compound & space group & method & least direct gap within one spin by G0W0 from HSE06 [eV] & splitting of the conduction edge between the spins by G0W0 from HSE06 [eV] & band gap by G0W0 from HSE06 [eV] & splitting of the valence edge between the spins by G0W0 from HSE06 [eV] & expt. \\
\hline
β-Mn$_{2}$V$_{2}$O$_{7}$ & #12 & G0W0@HSE06 & 2.66 & 0.24 & 2.64 & 2.00 & band gap 1.75 eV (beta, monoclinic thortveitite-like, powder, UV-vis diffuse reflectance) \\
SrCrHO$_{2}$ & #123 & G0W0@HSE06 & 3.12 & 0.00 & 3.12 & 0.00 & - \\
Li$_{2}$MnSnO$_{4}$ & #119 & G0W0@HSE06 & 3.16 & 0.00 & 3.05 & 0.00 & - \\
Li$_{2}$MnHfF$_{8}$ & #82 & G0W0@HSE06 & 9.95 & 0.09 & 9.94 & 2.28 & - \\
tetragonal spinel Mn$_{3}$O$_{4}$ & - & G0W0@HSE06 & 3.39 & 0.00 & 3.36 & 0.00 & - \\
AgNiF$_{3}$ & #63 & G0W0@HSE06 & 5.61 & 0.00 & 5.37 & 0.00 & - \\
lenaite (AgFeS$_{2}$) & - & G0W0@HSE06 & 2.30 & 0.00 & 2.00 & 0.00 & AgFeS2 (I-42d): band gap 0.88 eV (nanostructure, optical measurements on nanowire ensembles) \\
NaFeF$_{3}$ & #63 & G0W0@HSE06 & 6.23 & 0.00 & 5.89 & 0.00 & - \\
Ni2ScSbO6 & R3 & G0W0@HSE06 & 5.14 & 0.00 & 5.12 & 0.00 & - \\
AgCrF$_{6}$ & #2 & G0W0@HSE06 & 3.95 & 1.52 & 3.86 & 0.57 & - \\
MnO$_{2}$ & #87 & G0W0@HSE06 & 3.31 & 0.00 & 3.26 & 0.00 & band gap 1.3 eV (α) \\
3R-AgCrO$_{2}$ & - & G0W0@HSE06 & 3.80 & 0.00 & 3.44 & 0.00 & band gap 1.68 eV \\
Ni(ClO$_{4}$)$_{2}$ & #148 & G0W0@HSE06 & 7.65 & 1.77 & 7.60 & 0.04 & - \\
LiMnF$_{4}$ & #14 & G0W0@HSE06 & 6.23 & 1.40 & 6.13 & 2.61 & - \\
hexagonal CsNiF3 & P63/mmc & G0W0@HSE06 & 8.39 & 0.14 & 8.25 & 0.73 & - \\
LiCo$_{2}$O$_{4}$ & #10 & G0W0@HSE06 & 2.42 & 0.00 & 2.23 & 0.00 & - \\